First-principles data

tetragonal W₅Si₃ (tungsten silicide) [#140], uniaxial strain ∥ [001]: -1% by DFT-PBE -> calculated VBM–CBM gap 0.00 eV; vs observed: unstrained W5Si3 (I4/mcm): band gap 0 eV (a metal, no gap)
c-BN by GW (G₀W₀@PBE) -> calculated VBM–CBM gap 6.06 eV; vs observed: band gap 6.4 eV (cubic)
trigonal intermetallic CaHg₂Bi₂ [#164] by DFT-PBEsol -> calculated VBM–CBM gap 0.00 eV
In3AlSbN3 [Pmm2] by DFT-PBE -> calculated VBM–CBM gap 0.00 eV
monoclinic Ge2 S1 Se1 [#11], uniaxial strain ∥ [010]: -0.75% by GW (G₀W₀@PBE) -> calculated VBM–CBM gap 1.23 eV; vs observed: unstrained Ge2 S1 Se1 (alloy, Pnma): band gap 1.28 eV (optical absorption)
monoclinic InGa₅P₆ (indium gallium phosphide) [#8], strained +2.4% in shear between [100] and [001] by PBEsol+D3(BJ) -> calculated VBM–CBM gap 1.02 eV
Pt2 S2 Se1 Sn1 Te3, two-dimensional structure, uniaxial strain of -1.2% parallel to the shortest primitive vector by PBE0@PBE -> calculated VBM–CBM gap 2.24 eV
wurtzite MgTe, uniaxial strain ∥ [0001]: +1.6% by HSE06@PBE -> calculated VBM–CBM gap 3.05 eV; vs observed: unstrained MgTe (β, wurtzite, P63mc): band gap 3.49 eV (direct)
ZnSe2 [P-3m1] by LDA (VWN) -> calculated VBM–CBM gap 0.00 eV
epsilon-FeSi [#198] by DFT-r2SCAN -> calculated VBM–CBM gap 0.32 eV; vs observed: band gap 0.06 eV (electrical transport)
monoclinic Ge3 O8 Si1 [#10], 10 GPa by PBE0@PBE -> calculated VBM–CBM gap 5.52 eV
trigonal TiO₂ (titanium oxide) [#154], (0001)-plane biaxial strain: +0.8% by PBE0 -> calculated VBM–CBM gap 5.60 eV; vs observed: TiO2 (TiO2(B)): band gap 3.0 eV (n-type)
Fe3RhN [Pm-3m] by HSEsol -> calculated VBM–CBM gap 0.00 eV
trigonal K₂PtSi₂ (potassium platinum silicide) [#164], same cell size and shape as Rb₂PtSi₂ by TPSS -> calculated VBM–CBM gap 0.00 eV
L10 NiFe [#123], (100)-plane biaxial strain: +1.5% by DFT-r2SCAN -> calculated VBM–CBM gap 0.00 eV
InScAl2O6 [Imm2] by DFT-HSE06 -> calculated VBM–CBM gap 4.12 eV
orthorhombic O4 Si1 Sn1 [#65] by revPBE -> calculated VBM–CBM gap 2.21 eV
trigonal Ge2 Sc2 Te5 [#164], P3̄m1 atomic arrangement with 0% mixed pairs by SCAN -> calculated VBM–CBM gap 0.00 eV
orthorhombic intermetallic Li₇Sn₂ [#65] by r2SCAN+rVV10 -> calculated VBM–CBM gap 0.00 eV
α-cristobalite-like CO2 [P41212] by GLLB-SC -> calculated VBM–CBM gap 10.48 eV
3C-SiC [#216], (001)-plane biaxial strain: -1% by HSE06@PBE -> calculated VBM–CBM gap 2.19 eV; vs observed: unstrained SiC (3C, zincblende, F-43m): band gap 2.4 eV (298 K)
Ba3CrN3 [P63/m], at 5 GPa by DFT-PBE -> calculated VBM–CBM gap 0.00 eV
InTe, sheet by HSE06@PBE -> calculated VBM–CBM gap 1.90 eV
tetragonal Li3 P1 S2 Se2 [#111], Cmm2 atomic arrangement with 57% mixed pairs by PBE0@PBE (remark: doubtful: the cells may differ in a second way, such as a distortion that only some of them made, so their differences needn't come from the stated change) -> calculated VBM–CBM gap 3.61 eV
tetragonal intermetallic PtZn [#123], same cell size and shape as NiZn by DFT (LDA) -> calculated VBM–CBM gap 0.00 eV
tetragonal I1 P1 Pt8 [#81] by DFT-PBE -> calculated VBM–CBM gap 0.00 eV
GaScO3 [R-3] by HSEsol -> calculated VBM–CBM gap 6.19 eV
trigonal Hf₂TiN₃ (hafnium titanium nitride) [#164] by WC -> calculated VBM–CBM gap 0.00 eV
tetragonal Pt₆CoSi (platinum cobalt silicide) [#123], 1.5 GPa by DFT-PBE -> calculated VBM–CBM gap 0.00 eV
tetragonal MgPbZn₂Te₄ (magnesium lead zinc telluride) [#115] by DFT-PBE -> calculated VBM–CBM gap 0.82 eV
Hf3ZrSe8, sheet, +0.75% biaxial strain in its plane by PBE0@PBE -> calculated VBM–CBM gap 2.18 eV
tetragonal SrAl₂TiO₆ (strontium aluminum titanium oxide) [#123] by DFT-r2SCAN -> calculated VBM–CBM gap 0.55 eV